B2AsP [R3m] (4 + 4 superlattice) was studied in DFT (PBEsol), where its average lattice thermal conductivity at 300 K equals 296.0 W/m-K, its κL (⊥ c, 300 K) equals 395.0 W/m-K, its c-axis κ_lat at 300 K equals 97.99 W/m-K and its κl,avg (300 K, no isotope scattering) equals 320.8 W/m-K.
Within PET-MAD-S 1.6 (machine-learned potential), gamma-AlLiO2 is found to have an average lattice thermal conductivity at 300 K of 17.99 W/m-K, a κL (⊥ c, 300 K) of 16.41 W/m-K, a c-axis κ_lat at 300 K of 21.16 W/m-K and a κl,avg (300 K, no isotope scattering) of 18.15 W/m-K. Experiment gives it a thermal conductivity of 13.5 W/(m K) (300 K, experimental value quoted from Ortiz et al.).
ordered AlP0.5Sb0.5 [Pmc2_1, No. 26] (under biaxial strain of +0.5% in the (001) plane) was studied in PET-OMat-S+D3(BJ) (machine-learned potential), where its average lattice thermal conductivity at 300 K equals 24.68 W/m-K and its κl,avg (300 K, no isotope scattering) equals 25.00 W/m-K.
CdCN2 [R-3m] (-1.5% biaxial strain in the (11-20) plane) was studied in PET-OMat-S (machine-learned potential), where its average lattice thermal conductivity at 300 K equals 4.915 W/m-K, its κL (⊥ c, 300 K) equals 4.521 W/m-K, its c-axis κ_lat at 300 K equals 5.704 W/m-K and its κl,avg (300 K, no isotope scattering) equals 4.948 W/m-K.
Within DFT (PBEsol), 3C-AlN (at p = 1.5 GPa) is found to have an average lattice thermal conductivity at 300 K of 296.5 W/m-K and a κl,avg (300 K, no isotope scattering) of 297.1 W/m-K. In experiments on AlN (P63mc) at ambient pressure, the thermal conductivity is 170 W/(m K) (packaging material).
Be3Se4Zn [P-43m, No. 215] (at p = 12 GPa) was studied in r2SCAN meta-GGA, where its average lattice thermal conductivity at 300 K equals 37.86 W/m-K and its κl,avg (300 K, no isotope scattering) equals 44.34 W/m-K.
Within r2SCAN meta-GGA, B3Ba4N6Na [Im-3m, No. 229] is found to have an average lattice thermal conductivity at 300 K of 2.234 W/m-K and a κl,avg (300 K, no isotope scattering) of 2.234 W/m-K.
rutile O2Sn was studied in r2SCAN meta-GGA, where its average lattice thermal conductivity at 300 K equals 44.09 W/m-K, its κL (⊥ c, 300 K) equals 37.59 W/m-K, its c-axis κ_lat at 300 K equals 57.10 W/m-K and its κl,avg (300 K, no isotope scattering) equals 46.59 W/m-K. Experimentally, it has a thermal conductivity of 30.3 W/(m K) (ceramic, 311 K, 98% O2Sn, bulk density 6.62 g/cm3), a thermal conductivity of 55 W/(m K) (rutile, in the basal plane) and a thermal conductivity of 98 W/(m K) (along c, 300 K).
Within PET-OMat-S (machine-learned potential), zinc-blende AlP [F-43m] is found to have an average lattice thermal conductivity at 300 K of 91.59 W/m-K and a κl,avg (300 K, no isotope scattering) of 91.59 W/m-K. Experiment gives AlP (F-43m) a thermal conductivity of 92 W/(m K) (cubic).
CdPb3STe3 [Amm2, No. 38] was studied in DFT (PBEsol) (remark: doubtful), where its average lattice thermal conductivity at 300 K equals 1.064 W/m-K and its κl,avg (300 K, no isotope scattering) equals 1.068 W/m-K.
ordered In0.25Ga0.25Al0.5Sb [I-4, No. 82] was studied in r2SCAN meta-GGA (remark: doubtful), where its average lattice thermal conductivity at 300 K equals 19.41 W/m-K, its c-axis κ_lat at 300 K equals 18.33 W/m-K and its κl,avg (300 K, no isotope scattering) equals 19.63 W/m-K.
Within PET-OMat-S (machine-learned potential), ordered CaS0.75Se0.25 [P4/mmm, No. 123] is found to have an average lattice thermal conductivity at 300 K of 10.64 W/m-K, a κL (⊥ c, 300 K) of 11.89 W/m-K, a c-axis κ_lat at 300 K of 8.135 W/m-K and a κl,avg (300 K, no isotope scattering) of 11.10 W/m-K.
Within r2SCAN meta-GGA, BaCa2Mg6Sb6 [P-31m, No. 162] is found to have an average lattice thermal conductivity at 300 K of 3.683 W/m-K, a κL (⊥ c, 300 K) of 3.854 W/m-K, a c-axis κ_lat at 300 K of 3.340 W/m-K and a κl,avg (300 K, no isotope scattering) of 3.718 W/m-K.
Within r2SCAN meta-GGA, ordered Cd0.6Hg0.4S [R3m, No. 160] (remark: doubtful) is found to have an average lattice thermal conductivity at 300 K of 1.538 W/m-K, a κL (⊥ c, 300 K) of 1.898 W/m-K and a κl,avg (300 K, no isotope scattering) of 1.563 W/m-K.
chalcopyrite AgAlTe2 (at p = 2 GPa) was studied in PET-MAD-S 1.6+D3(BJ) (machine-learned potential), where its average lattice thermal conductivity at 300 K equals 1.469 W/m-K, its κL (⊥ c, 300 K) equals 1.546 W/m-K, its c-axis κ_lat at 300 K equals 1.315 W/m-K and its κl,avg (300 K, no isotope scattering) equals 1.477 W/m-K.
Within r2SCAN meta-GGA, ordered Mg0.5Zn0.5S [P3m1, No. 156] (at p = 4 GPa) is found to have an average lattice thermal conductivity at 300 K of 17.29 W/m-K, a κL (⊥ c, 300 K) of 18.74 W/m-K, a c-axis κ_lat at 300 K of 14.39 W/m-K and a κl,avg (300 K, no isotope scattering) of 18.15 W/m-K.